Simulation summary

## Sc3InN4 (space group I4/mmm)
PBEsol results
unit-cell parameter a: 4.516 Å
unit-cell parameter c: 9.069 Å
crystal density: 5.490 g/cm³
⟨d_NN⟩: 2.230 Å

## Ga2InN3 (space group P6_3mc, no. 186)
PBE results
unit-cell parameter a: 3.336 Å
unit-cell parameter c: 16.40 Å
crystal density: 6.226 g/cm³
⟨d_NN⟩: 1.993 Å
minimum first-shell distance around N: 1.945 Å
longest N–neighbour distance in the first coordination sphere: 2.197 Å

## GeSi2N4 (space group Pm, no. 6), +3% uniaxial deformation along [100]
PBEsol results
unit-cell parameter a: 7.991 Å
b-axis lattice constant: 2.958 Å
unit-cell parameter c: 7.743 Å
crystal density: 3.906 g/cm³
⟨d_NN⟩: 1.761 Å
minimum first-shell distance around Ge: 1.801 Å

## Y10Ge3Si3 (space group P-62m), -0.75% uniaxial strain along [0001]
PBE results
unit-cell parameter a: 8.490 Å
unit-cell parameter c: 6.357 Å
crystal density: 4.984 g/cm³
⟨d_NN⟩: 2.953 Å
minimum first-shell distance around Ge: 2.922 Å
longest Ge–neighbour distance in the first coordination sphere: 3.656 Å

## Hf2Ge (space group I4/mcm)
r2SCAN results
unit-cell parameter a: 6.595 Å
unit-cell parameter c: 5.268 Å
crystal density: 12.46 g/cm³
⟨d_NN⟩: 2.758 Å
minimum first-shell distance around Ge: 2.634 Å
longest Ge–neighbour distance in the first coordination sphere: 2.820 Å
measured: a = 6.596, c = 5.291 Å (polycrystal, X-ray powder diffraction)

## SnIn5AuCo (space group P4mm, no. 99), under an applied pressure of 1.5 GPa
PBEsol results
unit-cell parameter a: 3.123 Å
unit-cell parameter c: 17.17 Å
crystal density: 9.406 g/cm³
⟨d_NN⟩: 2.900 Å
Au-site bond length averaged over the 12 nearest neighbours: 3.019 Å

## Hf4TaC2N3 (space group R-3m, no. 166)
PBEsol results
unit-cell parameter a: 3.188 Å
unit-cell parameter c: 38.94 Å
crystal density: 13.97 g/cm³
⟨d_NN⟩: 2.242 Å
minimum first-shell distance around N: 2.241 Å
longest N–neighbour distance in the first coordination sphere: 2.290 Å

## Al7NiPt2Ru4 (space group P4mm, no. 99), +2.4% uniaxial deformation along [110]
r2SCAN results
unit-cell parameter a: 3.050 Å
unit-cell parameter c: 20.32 Å
crystal density: 9.158 g/cm³
⟨d_NN⟩: 2.539 Å
minimum first-shell distance around Ru: 2.509 Å
longest Ru–neighbour distance in the first coordination sphere: 3.050 Å

## ordered AlP0.5As0.5 (space group Pm, no. 6), -0.8% uniaxial deformation along [010]
PBE results
unit-cell parameter a: 6.895 Å
b-axis lattice constant: 3.940 Å
unit-cell parameter c: 9.743 Å
crystal density: 3.008 g/cm³
⟨d_NN⟩: 2.412 Å
minimum first-shell distance around As: 2.444 Å

## Mo2WHfN4 (space group P2/m, no. 10), under an applied pressure of 4 GPa
PBE results
unit-cell parameter a: 4.974 Å
b-axis lattice constant: 2.909 Å
unit-cell parameter c: 5.762 Å
crystal density: 12.16 g/cm³
⟨d_NN⟩: 2.189 Å
minimum first-shell distance around N: 2.173 Å

## Ti4Zr3N7 (space group R3m, no. 160)
PBE results
unit-cell parameter a: 3.119 Å
unit-cell parameter c: 53.33 Å
crystal density: 6.244 g/cm³
⟨d_NN⟩: 2.189 Å
minimum first-shell distance around Zr: 2.259 Å
longest Zr–neighbour distance in the first coordination sphere: 2.265 Å

## WTiN2 (space group R-3m, no. 166), under an applied pressure of 16 GPa
PBEsol results
unit-cell parameter a: 2.938 Å
unit-cell parameter c: 14.82 Å
crystal density: 11.68 g/cm³
⟨d_NN⟩: 2.080 Å
minimum first-shell distance around Ti: 2.062 Å
longest Ti–neighbour distance in the first coordination sphere: 2.062 Å

## zinc-blende SiGe (space group F-43m)
PBEsol results
unit-cell parameter a: 5.540 Å
crystal density: 3.934 g/cm³
⟨d_NN⟩: 2.399 Å

## YScAlN3 (space group Imm2), +1.2% uniaxial strain along [001]
PBEsol results
unit-cell parameter a: 3.138 Å
b-axis lattice constant: 4.611 Å
unit-cell parameter c: 9.555 Å
crystal density: 4.872 g/cm³
⟨d_NN⟩: 2.161 Å
minimum first-shell distance around Y: 2.307 Å

## NiKPS4 (space group P4_2/mnm, no. 136), biaxial ε_∥ = +2%, (001) plane
r2SCAN results
unit-cell parameter a: 8.446 Å
unit-cell parameter c: 10.67 Å
crystal density: 2.243 g/cm³
⟨d_NN⟩: 2.254 Å
minimum first-shell distance around P: 2.041 Å
longest P–neighbour distance in the first coordination sphere: 2.047 Å

## ZnIn2GeO6 (space group P-6m2), at 16 GPa
PBE results
unit-cell parameter a: 3.353 Å
crystal density: 6.801 g/cm³
⟨d_NN⟩: 1.940 Å
Zn-site bond length averaged over the 3 nearest neighbours: 1.936 Å

## TaNbO5 (space group Cmcm)
PBE results
unit-cell parameter a: 7.462 Å
b-axis lattice constant: 9.632 Å
unit-cell parameter c: 7.466 Å
crystal density: 4.380 g/cm³
⟨d_NN⟩: 1.916 Å

## ordered Sn0.5Ge0.5O2 (space group Pnc2, no. 30), biaxial ε_∥ = -3%, (001) plane
r2SCAN results
unit-cell parameter a: 4.857 Å
b-axis lattice constant: 4.421 Å
unit-cell parameter c: 5.720 Å
crystal density: 6.905 g/cm³
⟨d_NN⟩: 1.866 Å
minimum first-shell distance around O: 1.823 Å

## ordered TiSi0.625Ge0.375 (space group P2/m, no. 10), biaxial ε_∥ = +1.5%, (001) plane
PBEsol results
unit-cell parameter a: 4.391 Å
b-axis lattice constant: 3.670 Å
unit-cell parameter c: 14.89 Å
crystal density: 5.152 g/cm³
⟨d_NN⟩: 2.603 Å
minimum first-shell distance around Ti: 2.576 Å

## ordered Mg0.2Cd0.8O (space group Cm, no. 8), -1% uniaxial deformation along [010]
PBEsol results
unit-cell parameter a: 11.62 Å
b-axis lattice constant: 3.445 Å
unit-cell parameter c: 8.618 Å
crystal density: 6.084 g/cm³
⟨d_NN⟩: 2.099 Å
minimum first-shell distance around O: 1.971 Å

## GaNi4CuSe8 (space group F-43m, no. 216)
PBEsol results
unit-cell parameter a: 10.09 Å
crystal density: 6.471 g/cm³
⟨d_NN⟩: 2.396 Å
minimum first-shell distance around Cu: 2.387 Å
longest Cu–neighbour distance in the first coordination sphere: 2.387 Å

## CrAg3Li5O6 (space group P6_3cm, no. 185)
PBE+U results
unit-cell parameter a: 5.647 Å
unit-cell parameter c: 12.87 Å

## spinel Sn3N4 (space group Fd-3m), at 6 GPa
r2SCAN results
unit-cell parameter a: 8.957 Å
crystal density: 7.620 g/cm³
⟨d_NN⟩: 2.100 Å
minimum first-shell distance around N: 2.074 Å
longest N–neighbour distance in the first coordination sphere: 2.164 Å
volumetric strain: -2.935 %
measured: Sn3N4 (Fd-3m) at ambient pressure: a = 9.014 Å (powder X-ray diffraction); Sn3N4 (γ, spinel, Fd-3m) at ambient pressure: density = 7.42 g/cm³

## V8Cr2O15F5 (space group Amm2)
PBE+U results
unit-cell parameter a: 15.03 Å
b-axis lattice constant: 6.409 Å
unit-cell parameter c: 6.904 Å